| crystal | symmetry | system | measured | functional | remark | result |
|---|---|---|---|---|---|---|
| ScAgO | P4/nmm | - | - | r2SCAN | - | bulk elastic modulus 85 GPa |
| chalcopyrite CuBS$_2$ | - | (100) in-plane biaxial strain of +0.75% | CuBS2 (I-42d): optical gap = 3.61 eV (at an unstated temperature, by diffuse reflectance, on a powder) | HISS | - | calculated smallest direct gap 3.292 eV |
| RbLi2Sb | R-3m | - | - | mBEEF | - | mean atomic volume 29.6 A^3/atom |
| Ta$_3$VC$_4$ | Pm$\bar{3}$m | - | - | r2SCAN | - | ρ 12.47 g/cm3; nearest-neighbor distance averaged over all atoms 2.202 angstrom; unit-cell parameter a 4.405 angstrom; Ta–neighbour distance averaged over the 6 closest atoms 2.202 angstrom; V–neighbour distance averaged over the 6 closest atoms 2.202 angstrom |
| NbCrN | P4/nmm | under uniaxial strain of +2% in the [001] direction, other dimensions fixed | - | r2SCAN+SOC | - | calculated band gap E$_g$ 0.00 eV |
| GaBr$_2$Cl | P1 | - | - | r2SCAN+D3(BJ) | - | wavenumber of the lowest-lying optical phonon at the Brillouin zone centre (negative if imaginary) 72.14 1/cm |
| Pb$_2$Ge$_3$ | Imma | cell parameters taken from Sn$_2$Ge$_3$ | - | r2SCAN | - | nearest-neighbor distance averaged over all atoms 2.548 angstrom; average of the 4 shortest interatomic distances from the Pb site 2.710 angstrom |
| SeS | P1 | (010) in-plane biaxial strain of +1.5% | - | rVV10 | doubtful: it relaxed to a cell whose proportions differ from the given one's by over 8% | mean atomic volume 25.5 A^3/atom |
| ordered MgSe$_{0.25}$Te$_{0.75}$ | I$\bar{4}$2m | (001) in-plane biaxial strain of -0.8% | - | r2SCAN | - | mean atomic volume 31.6 A^3/atom |
| MgAg$_2$SnS$_4$ | I$\bar{4}$2m | - | - | AM05 | doubtful: it includes the strain energy of another functional's geometry | formation energy from the elements -0.48 eV/atom |
| Y$_2$AgAuTe | P$\bar{6}$m2 | at p = 1.5 GPa | - | HISS | - | calculated band gap E$_g$ 0.00 eV |
| BaN$_6$ | Fddd | cell parameters taken from CaN$_6$ | - | r2SCAN | without LO-TO splitting | top zone-centre optical mode 2268 1/cm |